{"compound": "ordered Sc₀.₇₅Ga₀.₂₅N", "space_group": "R-3m, no. 166", "method": "DFT-PBE", "average volume per atom [Å^3/atom]": 11.1}
{"compound": "Sb2S3", "system": "sheet", "method": "DFT (LDA)", "calculated band gap [eV]": 1.07}
{"compound": "CoGe₂", "space_group": "Cmce, no. 64", "method": "DFT (LDA)", "mean density of states in a window of roughly ±0.4 eV centred on EF [states/eV per atom]": 0.410}
{"compound": "CuAu-type In₀.₅Ga₀.₅P", "method": "PET-OMat-S (machine-learned potential)", "remark": "without LO-TO splitting", "highest-frequency Γ mode without LO–TO splitting [cm-1]": 325, "observed": "In0.5Ga0.5P (alloy, F-43m): highest zone-centre phonon 372 cm⁻¹ (infrared transmission)"}
{"compound": "BaCO₃", "space_group": "R3m, no. 160", "method": "DFT-PBE", "minimum optical phonon frequency ω_min at the Γ point (imaginary modes negative) [cm-1]": 125.6}
{"compound": "ordered Ga₀.₅Al₀.₅As", "space_group": "R3m, no. 160", "method": "DFT-PBEsol", "remark": "without LO-TO splitting", "highest-frequency Γ mode without LO–TO splitting [cm-1]": 370}
{"compound": "Na₅In₃O₄", "space_group": "Pmm2, no. 25", "system": "under uniaxial strain of -0.5% in the [010] direction", "method": "DFT (r2SCAN)", "length of lattice vector a [Å]": 3.508, "b lattice parameter [Å]": 7.568, "unit cell dimension c [Å]": 8.034, "theoretical density [g/cm³]": 4.075, "average nearest-neighbour interatomic distance [Å]": 2.242, "shortest bond length from In to its first coordination sphere [Å]": 2.138}
{"compound": "NbTaY₂O₈", "space_group": "C2, no. 5", "system": "+2% (001) biaxial strain, out-of-plane dimension fixed", "method": "DFT-PBEsol", "calculated band gap [eV]": 3.64}
{"compound": "AlIrRuTi", "space_group": "P4mm, no. 99", "system": "under uniaxial strain of +1% in the [110] direction", "method": "DFT (r2SCAN)", "calculated band gap [eV]": 0.00}
{"compound": "ordered Ge₀.₇₅Si₀.₂₅", "space_group": "P3m1, no. 156", "system": "biaxially strained by -1.5% in the (0001) plane", "method": "DFT (LDA)", "minimum optical phonon frequency ω_min at the Γ point (imaginary modes negative) [cm-1]": 53.34}
{"compound": "FeW", "space_group": "Cmmm, no. 65", "method": "DFT (r2SCAN)", "remark": "doubtful: it includes the strain energy of another functional's geometry", "E_form [eV/atom]": 0.20}
{"compound": "MoW₃TeSe₇", "space_group": "Pm, no. 6", "system": "biaxially strained by -1.5% in the (001) plane", "method": "PBE+D3(BJ)", "length of lattice vector a [Å]": 5.890, "b lattice parameter [Å]": 3.249, "unit cell dimension c [Å]": 12.95, "theoretical density [g/cm³]": 8.903, "average nearest-neighbour interatomic distance [Å]": 2.551, "shortest bond length from Se to its first coordination sphere [Å]": 2.501}
{"compound": "PdNiIn3", "space_group": "P3m1", "system": "+1.5% uniaxial strain along [11-20]", "method": "DFT-PBE", "average volume per atom [Å^3/atom]": 19.8}
{"compound": "KRbTe₃", "space_group": "Cmc2₁, no. 36", "method": "DFT (r2SCAN)", "hole conductivity effective mass (directional harmonic mean) [m0]": 0.913}
{"compound": "ScLaO₃", "space_group": "R-3c, no. 167", "method": "PW91", "average volume per atom [Å^3/atom]": 13.5, "observed": "ScLaO3 (Pnma): volume 13.31 Å³/atom (diffraction)"}
{"compound": "Au₄Co₂Fe", "space_group": "R-3m, no. 166", "method": "PET-OMat-S (machine-learned potential)", "E_form [eV/atom]": 0.25}